With HSE06, we obtain for a neutral Mg monovacancy (V$_{Mg}$) (4-fold site) in RbMg$_4$Sb$_3$ in R$\bar{3}$m, rhombohedral (32-atom cell, μ$_i$ = μ$_i$(pure element)) (remark: doubtful: it includes the strain energy of another functional's geometry) a defect formation energy of 2.4 eV. With HSE06, we obtain for the (101) surface of Ca2Rh in I4/mcm (11.5 Å film) (remark: doubtful: it includes the strain energy of another functional's geometry) a specific surface energy of 0.7 J m⁻². With vdW-DF-C09, we obtain for Y substituting for Ca (next to 10 Ag and 8 Zn) in Ca2Ag5Zn5 in Pmmm (1 in 4) (remark: doubtful: it includes the strain energy of another functional's geometry) a substitution energy E$_{sub}$ of -0.2 eV. Calculations on a neutral O monovacancy (V$_{O}$) (site 3 of 5) in Cd$_5$B$_3$O$_9$Cl in Cm, monoclinic (simulation box of 36 atoms) with evGW@r2SCAN yield a calculated maximum gap around the Fermi energy of 3.524 eV and a calculated gap between the highest occupied and lowest unoccupied levels of 3.524 eV. Calculations on Ge-site Sn (Sn$_{Ge}$) in Ti$_2$MoGe$_2$Si$_4$ in C222, orthorhombic (1-in-8 replacement) with HSE06 yield an electronic density of states near the Fermi level (within about 0.4 eV) of 0.247 states/eV per atom. Calculations on Si-site Al (Al$_{Si}$) in Rh$_3$Si in I4/mcm, tetragonal (1-in-8 replacement) with r2SCAN+SOC yield an electronic density of states near the Fermi level (within about 0.4 eV) of 0.827 states/eV per atom. With r²SCAN, we obtain for a S dopant on a Te site in tetragonal Cu2HgSnTe4 in I-42m (on 1 of 16 sublattice sites) a substitution energy E$_{sub}$ of -0.2 eV. Calculations on a neutral Co antisite on the Ru site (Co$_{Ru}$) in MnRuCoSi in F$\bar{4}$3m, cubic (32-atom cell, μ$_i$ = μ$_i$(pure element)) with mBEEF (remark: doubtful: it includes the strain energy of another functional's geometry) yield a defect formation energy of -0.1 eV. With HSE03, we obtain for SrAu$_2$SnS$_4$ in I222, orthorhombic a calculated minimum direct band gap of 2.122 eV. Calculations on Cu-site Sn (Sn$_{Cu}$) in B2 PdCu in Pm$\bar{3}$m, cubic (1-in-16 replacement) with r2SCAN+SOC yield an electronic density of states near the Fermi level (within about 0.4 eV) of 0.520 states/eV per atom. With MACE-MPA-0 (machine-learned potential), we obtain for Ba$_2$SrMgSi$_2$ in Pmc2$_1$, orthorhombic a Hill-averaged shear modulus G$_H$ of 19.13 GPa, an isotropic Young's modulus in the Voigt–Reuss–Hill (VRH) scheme of 48.78 GPa, a maximum zone-centre phonon frequency ω$_{max}$ of the modelled cell of 236.1 cm-1, a formation energy referenced to the Pnma phases of BaSrSi and BaMgSi of 19.38 meV atom⁻¹, a Hill-averaged Poisson ratio of 0.275 and a polycrystalline P-wave velocity of 3.983 km/s. Calculations on Ti$_2$TaZn in P4/mmm, tetragonal with BEEF-vdW yield an electronic density of states near the Fermi level (within about 0.2 eV) of 1.355 states/eV per atom and a mean magnitude of the group velocity on the Fermi surface of 2.762 10⁵ m/s. With HSE06, we obtain for a Rb$_2$MgFeH$_6$(11$\bar{2}$0) slab in P$\bar{3}$m1, trigonal (film 11.9 angstroms in thickness) a specific surface energy of 0.3 J m⁻². Calculations on Sn$_3$Si$_3$C$_4$Ge$_2$ in Cm, monoclinic with r²SCAN yield an electronic density of states near the Fermi level (within about 0.4 eV) of 0.119 states/eV per atom. Calculations on Ca substituting for Mg (site 2 of 2) in Mg2ZrFeRh4 in P4/mmm (1 in 8) with PBEsol yield a substitution energy E$_{sub}$ of 1.3 eV. Calculations on scandium(III) telluride in Fddd, orthorhombic with HSE06 yield an average volume per atom of 30 Å³ per atom. Measurements on it find a volume of 29.41 Å³/atom (298 K, diffraction). With HISS, we obtain for a (1 0 1)-oriented surface of tetragonal Br2Cl4PtTl2 in I4/mmm (t_film = 5.7 Å) an electron affinity of 4.5 eV. With BEEF-vdW, we obtain for O-site P (P$_{O}$) (next to 4 Cu) in Ag$_2$Cu$_2$O$_3$ in Fddd, orthorhombic (1-in-12 replacement) (remark: doubtful: it includes the strain energy of another functional's geometry) a substitution energy E$_{sub}$ of 1.4 eV. With LDA, we obtain for Ga-site Sn (Sn$_{Ga}$) in Mg$_3$Ga in Pmmn, orthorhombic (1-in-8 replacement) (remark: doubtful: it includes the strain energy of another functional's geometry) a substitution energy E$_{sub}$ of 0.1 eV. With HSE06, we obtain for Mn-site Zn (Zn$_{Mn}$) in Cs$_2$MnF$_5$ in P4/mmm, tetragonal (1-in-4 replacement) (remark: not the ground state; doubtful: two programs disagree under PBEsol) a substitution energy E$_{sub}$ of 2.6 eV. With HSE06, we obtain for Bi-site Ge (Ge$_{Bi}$) in bismuth sodium titanate in P4mm, tetragonal (1-in-4 replacement) a calculated maximum gap around the Fermi energy of 2.044 eV, a calculated gap between the highest occupied and lowest unoccupied levels of 2.044 eV, a net spin magnetisation per cell of 1 μ_B and a maximum local spin moment of 0.201 μ_B. As measured, undoped Bi0.5Na0.5TiO3 (rhombohedral perovskite, R3c) has a band gap of 3.3 eV. Calculations on Sc$_2$Zr$_2$Ti$_3$MnP$_4$ in Cmm2, orthorhombic with r²SCAN yield an E$_f$ of -1.1 eV atom⁻¹. Calculations on In$_7$GaGeP$_7$ in P1, triclinic (middle dopant pair) with HSE06 yield a calculated maximum gap around the Fermi energy of 0.815 eV and a calculated gap between the highest occupied and lowest unoccupied levels of 0.000 eV. With r2SCAN+SOC, we obtain for a LaYAuZn(110) slab in P4mm, tetragonal (film 7.7 angstroms in thickness) a work function of 3.2 eV. With optB88-vdW, we obtain for Si-site Sn (Sn$_{Si}$) (next to 10 Mo) in WMo$_9$Ge$_4$Si$_2$ in P1, triclinic (1-in-4 replacement) an electronic density of states near the Fermi level (within about 0.4 eV) of 0.649 states/eV per atom. With HSE06, we obtain for Sc$_{20}$TaGe$_{11}$ in Amm2, orthorhombic an electronic density of states near the Fermi level (within about 0.4 eV) of 0.468 states/eV per atom. With rMS-RPBEl, we obtain for Mn$_7$Fe in Fm$\bar{3}$m, cubic (remark: doubtful) an electronic density of states near the Fermi level (within about 0.4 eV) of 1.212 states/eV per atom, a spin polarization around the Fermi energy of 6.78 % and a maximum local spin moment of 2.130 μ_B. Calculations on Mg$_3$AuAg$_2$ in P$\bar{3}$m1, trigonal with PBEsol yield an electronic density of states near the Fermi level (within about 0.4 eV) of 0.266 states/eV per atom. With rVV10, we obtain for CoI$_3$ in C2/m, monoclinic an average volume per atom of 31 Å³ per atom. Calculations on Ga-site Cd (Cd$_{Ga}$) in Sc$_6$Ga$_2$N in Fm$\bar{3}$m, cubic (1-in-8 replacement) with r2SCAN+SOC yield a substitution energy E$_{sub}$ of 0.7 eV. Calculations on ordered Ta$_{0.8}$Nb$_{0.2}$ in I4/m, tetragonal with optB88-vdW yield an electronic density of states near the Fermi level (within about 0.4 eV) of 1.364 states/eV per atom. With HSE06, we obtain for P-site Bi (Bi$_{P}$) (next to 6 Nb) in Ta$_3$Nb$_5$As$_3$P$_5$ in P1, triclinic (1-in-10 replacement) an electronic density of states near the Fermi level (within about 0.4 eV) of 0.159 states/eV per atom.